intermetallic Y2Ni2Ga in Immm, #71
functional: HSE06
calculated band gap: 0.0 eV

CdMg2S2Se in R3m
functional: HSE06
calculated band gap: 2.6 eV

BaSrPdAg in Amm2
functional: MS1
calculated band gap: 0.0 eV

Zr3N (zirconium nitride) in P6_322, #182
functional: LDA
calculated band gap: 0.0 eV

Li2AcBSe2S2 in Fmm2, #42
functional: r2SCAN+D3(BJ)-ATM
calculated band gap: 2.0 eV

InGaAl2N3P in Pm
functional: WC
calculated band gap: 0.0 eV

Sr2AlGa3S4Se4 in Pm, #6
functional: PBEsol+D3(BJ)
calculated band gap: 2.4 eV

B11 TiAg
functional: HISS
calculated band gap: 0.0 eV

SeOF2 in Pca21
functional: r2SCAN+D3(BJ)-ATM+SOC
calculated band gap: 4.6 eV

BaMg2Se3 (barium magnesium selenide) in Immm, #71
functional: evGW@r2SCAN
calculated band gap: 3.2 eV

PdSnS4 (palladium tin sulfide) in C2/m, #12
functional: LDA
calculated band gap: 0.5 eV

Cs2La2ZnCdSe6 in Amm2, #38, at the lattice parameters of Cs2La2ZnCdTe6
functional: r²SCAN
calculated band gap: 2.4 eV

CoPS in Pmn21
functional: B1WC
calculated band gap: 1.2 eV
measured: CoPS (pyrite-type derivative, tetragonal): band gap = 0.4 eV (298 K)

YAgSe2 (yttrium silver selenide) in C2/m, #12, ε_biax = +0.5% in the (010) plane
functional: HSE12
calculated band gap: 3.0 eV

SrSnSe2 (strontium tin selenide) in R-3m, #166
functional: GW (G₀W₀@r2SCAN)
calculated band gap: 1.8 eV

Ag2BiSbSe4 in P2/m, #10
functional: LMBJ
calculated band gap: 0.4 eV

Sr2MgWO6 in P-1
functional: WC
calculated band gap: 3.1 eV
measured: Sr2MgWO6 (I4/m): optical gap = 3.6 eV (onset of absorption, approximate)

NaBiSn2O6 (sodium bismuth tin oxide) in Imm2, #44
functional: r2SCAN+D3(BJ)-ATM
calculated band gap: 2.9 eV

SrNi2Sb2 in P-3m1
functional: HSE06
calculated band gap: 0.0 eV

Nb3Pd in Pm-3n
functional: PBEsol+DMFT
calculated band gap: 0.0 eV

intermetallic SrErIr4 in F-43m, #216
functional: HISS
calculated band gap: 0.0 eV

Cu3GeS4 in I-42m, #121
functional: GGA-PBEsol
calculated band gap: 0.0 eV

wurtzite GaN in P63mc, +2.4% uniaxial strain along [11-20]
functional: HSE06
calculated band gap: 3.1 eV
measured: unstrained GaN (P63mc): band gap = 3.4 eV (bulk)

zinc-blende SiGe in F-43m, -1% biaxial strain in the (110) plane
functional: HSE06
calculated band gap: 1.0 eV
measured: Si0.5Ge0.5 (alloy, amorphous): optical gap = 1.45 eV (film, hydrogenated a-Si,Ge:H, about 50 at.% Ge, glow discharge, Tauc plot)

CaZnAsI in R-3m, #166
functional: PBEsol+D3(BJ)
calculated band gap: 1.0 eV

HfTiGe2O8 in I-4, #82, 4 GPa
functional: HSE06
calculated band gap: 4.4 eV

Ga2AsSb in Cm, -3% uniaxial strain along [100]
functional: HSE06
calculated band gap: 0.8 eV
measured: unstrained GaAs0.5Sb0.5 (alloy, F-43m): band gap = 0.81 eV

CaB2SnO6 in R-3c, #167
functional: HISS+SOC
calculated band gap: 7.2 eV

rock-salt InAs in Fm-3m, -2% biaxial strain in the (001) plane
functional: r²SCAN
calculated band gap: 0.0 eV
measured: unstrained InAs (zinc blende, F-43m): band gap = 0.42 eV

FrK2I2Br in Cm, #8, at the lattice parameters of FrRb2I2Br
functional: r2SCAN+SOC
calculated band gap: 3.8 eV

InGa3Te3Se in P3m1, +1.5% biaxial strain in the (0001) plane
functional: r2SCAN+D3(BJ)
calculated band gap: 0.7 eV

MgCd3S4 in P-4m2
functional: HSE06
calculated band gap: 2.6 eV